Computed values

hybrid DFT (HSE06) gives KNaSO4 [P3m1] a calculated smallest valence-to-conduction band separation at the same k-point of 7.17 eV.
r2SCAN+D4 predicts that NbOCl2 [#5] has a calculated smallest valence-to-conduction band separation at the same k-point of 1.21 eV.
hybrid DFT (HSE06) predicts that Rb4AuCl3 (rubidium gold chloride) [#123] has a calculated smallest valence-to-conduction band separation at the same k-point of 2.92 eV.
hybrid DFT (HSE06) gives zircon-type LuAsO4 a calculated smallest valence-to-conduction band separation at the same k-point of 6.03 eV and a crystallographic density D_x of 6.86 g/cc.
hybrid DFT (HSE06) predicts that GaBF4 [#60] has a calculated smallest valence-to-conduction band separation at the same k-point of 6.19 eV.
DFT (r2SCAN) predicts that GaGeP [P3m1] has a calculated smallest valence-to-conduction band separation at the same k-point of 1.16 eV.
r2SCAN+rVV10 predicts that PbHgI4 [P1] has a calculated smallest valence-to-conduction band separation at the same k-point of 2.05 eV.
hybrid DFT (HSE06) predicts that LiCuO (lithium copper oxide) [#139] has a calculated smallest valence-to-conduction band separation at the same k-point of 2.99 eV.
hybrid DFT (HSE06) gives Tl2CuIn3Se6 (thallium copper indium selenide) [#160] a calculated smallest valence-to-conduction band separation at the same k-point of 1.08 eV.
r2SCAN+rVV10 predicts that KBr2Cl [P4/mmm] has a calculated smallest valence-to-conduction band separation at the same k-point of 1.90 eV.
hybrid DFT (HSE06) predicts that Rb2SnBr4 (rubidium tin bromide) [#123] has a calculated smallest valence-to-conduction band separation at the same k-point of 0.53 eV.
hybrid DFT (HSE06) gives BaGa2GeSe6 [#1] a calculated smallest valence-to-conduction band separation at the same k-point of 2.86 eV. In the lab, BaGa2GeSe6 (alloy, R3) shows a band gap of 2.22 eV.